Simulation summary

zinc-blende GaAs [F-43m] (+2.25% shear strain between [110] and [001]) was studied in PBEsol (remark: without LO-TO splitting), where its top optical phonon equals 270 cm-1. Experiment gives unstrained GaAs (F-43m) a highest zone-centre phonon of 267.5 cm⁻¹ (zone-centre TO phonon).
Within PET-OMAD-S (machine-learned potential), rock-salt MgS [Fm-3m] (at 15 GPa) (remark: without LO-TO splitting) is found to have a top optical phonon of 361 cm-1. Measurements on MgS (Fm-3m) at ambient pressure find a highest zone-centre phonon of 240 cm⁻¹ (infrared spectroscopy).
LuNi2Ga2 [I4/mmm, tetragonal] was studied in PBEsol (remark: without LO-TO splitting), where its top optical phonon equals 270 cm-1.
Within PBEsol, ZrTaCN [P3m1] (remark: without LO-TO splitting) is found to have a top optical phonon of 723 cm-1.
Within PET-OMAD-S (machine-learned potential), AlGaN2 [R-3m] (remark: without LO-TO splitting) is found to have a top optical phonon of 665 cm-1.
Within LDA, calcium selenide [Fm-3m, cubic] (cell parameters taken from PbSe) (remark: without LO-TO splitting) is found to have a top optical phonon of 141 cm-1. Experimentally, unstrained CaSe (Fm-3m) has a highest zone-centre phonon of 168 cm⁻¹ (single crystal, infrared reflection).
Within r²SCAN, Ni3Ti2S2 [R-3m, rhombohedral] (remark: without LO-TO splitting) is found to have a top optical phonon of 395 cm-1.
strontium subnitride [R-3m, rhombohedral] was studied in PBEsol (remark: without LO-TO splitting), where its top optical phonon equals 359 cm-1.
Within MACE-MPA-0 (machine-learned potential), BeSTe4 [I-4, tetragonal] (remark: without LO-TO splitting) is found to have a top optical phonon of 417 cm-1.
Within PET-OMAD-S (machine-learned potential), ScCuAs2 [P4/nmm, tetragonal] (remark: without LO-TO splitting) is found to have a top optical phonon of 232 cm-1.
Within PBEsol, A-type lanthanum oxide (remark: without LO-TO splitting) is found to have a top optical phonon of 439 cm-1. In experiments on it, the highest zone-centre phonon is 408 cm⁻¹ (single crystal, Raman spectroscopy).
Within PBEsol, silver metasilicate [Cmcm, orthorhombic] (remark: without LO-TO splitting) is found to have a top optical phonon of 1077 cm-1.
fluorite-type cobalt disilicide was studied in LDA (remark: without LO-TO splitting), where its top optical phonon equals 348 cm-1.
B1 hafnium nitride (under uniaxial strain of +0.8% in the [110] direction) was studied in PET-OMat-S (machine-learned potential) (remark: without LO-TO splitting), where its top optical phonon equals 476 cm-1.
GaAl2P2As [I-4m2, tetragonal] was studied in PET-OMat-S+D3(BJ) (machine-learned potential) (remark: without LO-TO splitting), where its top optical phonon equals 445 cm-1.
Within PBEsol, CsO3Cl [R3m, rhombohedral] (remark: without LO-TO splitting) is found to have a top optical phonon of 926 cm-1.